DFT results

Q: What does r²SCAN+rVV10 give for Cr2InAs3 [Cmc21]?
A: The cell volume per atom is 18.7 Å³/atom.

Task: estimate the PBEsol result for PtReTi$_3$ [I4mm].
Answer: cell volume per atom 15.2 Å³/atom

Task: estimate the r²SCAN+rVV10 result for BiNb$_2$O$_7$ [P2$_1$/c].
Answer: cell volume per atom 13.5 Å³/atom

Task: estimate the r²SCAN+rVV10 result for AlBCoCrSe$_6$ [P$\bar{3}$1m].
Answer: cell volume per atom 18.5 Å³/atom

Q: What does r2SCAN give for CuSi$_3$ [Cmmm]?
A: The cell volume per atom is 17.5 Å³/atom.

Q: What does r2SCAN give for BaCa2O3 [Cmcm]?
A: The cell volume per atom is 17.4 Å³/atom.

Q: What does r²SCAN+U+rVV10 give for B$_2$CuO$_4$ [Pbam]?
A: The cell volume per atom is 10.1 Å³/atom.
In the lab, B2CuO4 (I-42d) shows a volume of 8.82 Å³/atom (diffraction).

Q: What does r²SCAN+U give for Cr$_4$La$_4$O$_{11}$ [Pm]?
A: The cell volume per atom is 12.4 Å³/atom.

Task: estimate the r2SCAN result for Ga$_2$O$_3$ [I4/m] (nonmagnetic calculation).
Answer: cell volume per atom 11.4 Å³/atom
In experiments on Ga2O3 (C2/m), the volume is 10.44 Å³/atom (273 K, diffraction).

Task: estimate the r²SCAN+rVV10 result for InLiSe$_2$ [R$\bar{3}$m].
Answer: cell volume per atom 21.3 Å³/atom

Task: estimate the r²SCAN+rVV10 result for CrInS$_5$Zn$_2$ [P3m1].
Answer: cell volume per atom 19.8 Å³/atom

Q: What does r2SCAN give for Ge$_2$W$_3$ [C2/m]?
A: The cell volume per atom is 15.4 Å³/atom.

Task: estimate the r2SCAN result for Co$_4$FeGe [C2/m].
Answer: cell volume per atom 11.5 Å³/atom

Task: estimate the r²SCAN+U result for B$_2$CuFeO$_6$ [R$\bar{3}$].
Answer: cell volume per atom 8.8 Å³/atom

Task: estimate the r²SCAN+rVV10 result for MgRh$_3$Sb$_4$ [P6$_3$/mmc] (nonmagnetic calculation).
Answer: cell volume per atom 20.5 Å³/atom

Q: What does r2SCAN give for MnP-type SV (nonmagnetic calculation)?
A: The cell volume per atom is 13.5 Å³/atom.
Experiment gives SV (Pnma) a volume of 14.11 Å³/atom (diffraction).

Q: What does r2SCAN give for B$_7$C$_6$N$_7$ [R3m]?
A: The cell volume per atom is 5.8 Å³/atom.

Task: estimate the r²SCAN+rVV10 result for O$_6$TiZr$_2$ [P2/c].
Answer: cell volume per atom 10.9 Å³/atom

Task: estimate the r2SCAN result for CoCrRuSi [F$\bar{4}$3m].
Answer: cell volume per atom 11.9 Å³/atom

Q: What does r2SCAN give for Ga$_2$O$_3$Si [P1]?
A: The cell volume per atom is 14.6 Å³/atom.

Task: estimate the r2SCAN result for Ba$_2$HfN$_5$Re [Imma].
Answer: cell volume per atom 16.9 Å³/atom

Q: What does r²SCAN+rVV10 give for GeSb2S7 [P-1]?
A: The cell volume per atom is 30.1 Å³/atom.

Task: estimate the r²SCAN+U result for Cu$_3$InMnO$_6$Sn [C2].
Answer: cell volume per atom 13.2 Å³/atom

Q: What does r²SCAN+rVV10 give for CuGaGeP$_3$ [C2]?
A: The cell volume per atom is 18.7 Å³/atom.

Q: What does r2SCAN give for Ge$_3$Zr [Pm$\bar{3}$m]?
A: The cell volume per atom is 18.1 Å³/atom.

Task: estimate the r2SCAN result for LiO$_6$Ta$_6$ [P4/mmm].
Answer: cell volume per atom 11.8 Å³/atom

Task: estimate the r2SCAN result for CoIn$_2$ [P4/mmm] (nonmagnetic calculation).
Answer: cell volume per atom 19.2 Å³/atom
In the lab, CoIn2 (Fddd) shows a volume of 18.46 Å³/atom (diffraction).

Task: estimate the r2SCAN result for Mn$_4$Nb$_2$TiZn [P4/mmm].
Answer: cell volume per atom 15.0 Å³/atom

Q: What does r2SCAN give for CoSe$_4$Sr$_2$ [Pbcm]?
A: The cell volume per atom is 26.0 Å³/atom.

Q: What does r2SCAN give for Ag$_2$F$_4$Rb [P2$_1$/m]?
A: The cell volume per atom is 16.4 Å³/atom.

Q: What does r2SCAN give for O$_5$V$_2$ [P2$_1$/c]?
A: The cell volume per atom is 13.4 Å³/atom.
Experiment gives O5V2 (Pmmn) a volume of 12.80 Å³/atom (292 K, diffraction).

Q: What does r2SCAN give for Sc2IrO5 [R-3m]?
A: The cell volume per atom is 14.0 Å³/atom.